Computed values

crystal	symmetry	experiment	theory	atomic volume [Å3/atom]
K2RbCl3	Immm	-	DFT (r2SCAN)	33
AgSrO2	P4/mmm	-	MACE-MPA-0 (machine-learned potential)	15
Cu3Ag	P4/nmm	-	PET-OMAD-S (machine-learned potential)	13
NiCoFe10Mn2	Amm2	-	MACE-MPA-0 (machine-learned potential)	11
FeYF6	Fm-3m	-	DFT (r2SCAN)	17
SnPbGe10S2Se10	Cm	-	DFT (r2SCAN)	24
Hg3Pb3SeS5	Cm	-	DFT-PBEsol	27
PdS2	Pnnm	PdS2 (Pbca): volume = 18.99 Å³/atom (diffraction)	DFT (r2SCAN)	18